| Crystal | Space group | Case | Theory | Remark | Result | measured |
|---|---|---|---|---|---|---|
| RhSn | P6$_{3}$/mmc | at the lattice parameters of PtSn | DFT (PBE) | without LO-TO splitting | maximum zone-center phonon frequency (no LO-TO splitting) 193 cm^-1 | - |
| Bi$_{2}$FeGaO$_{6}$ | R3 | - | MACE-MPA-0 (machine-learned potential) | - | volume 12.9 Å^3/atom | - |
| B2 SrCd | - | - | r2SCAN meta-GGA | - | volume 33.0 Å^3/atom | volume = 32.07 Å³/atom (diffraction) |
| MnZn$_{2}$Te$_{3}$ | Cm | - | DFT (PBE) | - | formation enthalpy -0.35 eV per atom | - |